Calculated properties

According to PBE, TiSnO4 (I-4m2) has a volume of 13 Å³ per atom. At the SevenNet-0 (machine-learned potential) level, MgPb3Se3SnTe2 (Cm) shows a volume of 30 Å³ per atom. According to rev-vdW-DF2, GeHf2SiTe8 (Cm) has a volume of 30 Å³ per atom. At the PBE level, Cu2ScY (P4/mmm) shows a volume of 19 Å³ per atom. According to r2SCAN, ordered SnS1.25Te0.75 (R3m) has a volume of 28 Å³ per atom. According to PET-MAD-S 1.6 (machine-learned potential), AlN4TiY2 (P-42m) has a volume of 14 Å³ per atom. According to SevenNet-l3i5 (machine-learned potential), iron(III) oxide (R-3c) has a volume of 10 Å³ per atom. When Fe2O3 (C2/c) is measured, the volume is 10.07 Å³/atom (293 K, diffraction). At the PET-OMat-S (machine-learned potential) level, C3HfNbTa (I4mm) shows a volume of 12 Å³ per atom. According to MACE-MPA-0 (machine-learned potential), chalcopyrite copper aluminum diselenide has a volume of 22 Å³ per atom. As measured, it has a volume of 21.54 Å³/atom (diffraction). According to MACE-MPA-0 (machine-learned potential), In2AlGaP4 (Cm) has a volume of 24 Å³ per atom. At the r2SCAN+D3(BJ) level, guanajuatite (bismuth(III) selenide) shows a volume of 28 Å³ per atom. When Bi2Se3 (Pnma) is measured, the volume is 28.11 Å³/atom (diffraction). According to PBE, Sn2Si3Ge3C2 (P3m1) has a volume of 20 Å³ per atom. According to PET-MAD-S 1.6 (machine-learned potential), tetragonal SrTiO3 (I4/mcm) has a volume of 12 Å³ per atom. In the lab, it shows a volume of 11.84 Å³/atom (diffraction). At the PET-MAD-S 1.6 (machine-learned potential) level, omega-phase titanium shows a volume of 17 Å³ per atom. Experiment gives Ti (P63/mmc) a volume of 17.66 Å³/atom (diffraction). At the PBEsol level, L12 Pt3Zn (Pm-3m) shows a volume of 15 Å³ per atom. In experiments on Pt3Zn (Pm-3m), the volume is 14.75 Å³/atom (diffraction). At the PET-MAD-S 1.6 (machine-learned potential) level, zirconium germanate (I41/a) shows a volume of 10 Å³ per atom. In the lab, it shows a volume of 10.41 Å³/atom (diffraction). At the vdW-DF2 level, ordered Sc0.5Al0.5N (P4/mmm) shows a volume of 11 Å³ per atom. According to PBEsol, zinc-blende SiGe (F-43m) has a volume of 21 Å³ per atom. At the PBE level, cesium hexafluorobismuthate (R-3) shows a volume of 21 Å³ per atom. As measured, it has a volume of 18.78 Å³/atom (diffraction). At the SevenNet-0 (machine-learned potential) level, AlIn2N4Y (Pmm2) shows a volume of 13 Å³ per atom. According to PBE, KNaNbO6Ta (Pmm2) has a volume of 13 Å³ per atom. According to PBE+D3(BJ), AlBr2N2Nb (Pm) has a volume of 17 Å³ per atom. At the rev-vdW-DF2 level, ordered GeS0.25Se0.75 (Pm) shows a volume of 24 Å³ per atom. At the PBE level, Rb4S4Se (P-43m) shows a volume of 35 Å³ per atom. At the PET-OMAD-S (machine-learned potential) level, ordered Sc0.8Al0.2N (C2/m) shows a volume of 11 Å³ per atom. According to PBE, C3Si7 (Imm2) has a volume of 14 Å³ per atom. At the LDA level, TiMoSi2 (P21/m) shows a volume of 14 Å³ per atom. At the PBE level, Cd3SSeTe (Cm) shows a volume of 30 Å³ per atom. At the PBE+D3 level, ordered Al0.75In0.25N (Pm-3m) shows a volume of 10 Å³ per atom. According to PET-OMat-S (machine-learned potential), BiBr6Cs2In (Fm-3m) has a volume of 43 Å³ per atom. At the SevenNet-0 (machine-learned potential) level, Ga9Ta2Zr (C2/m) shows a volume of 17 Å³ per atom. According to rigid-ion Morse (force field), ZnO (F-43m) has a volume of 12 Å³ per atom. Measurements on ZnO (P63mc) find a volume of 11.90 Å³/atom (298 K, diffraction).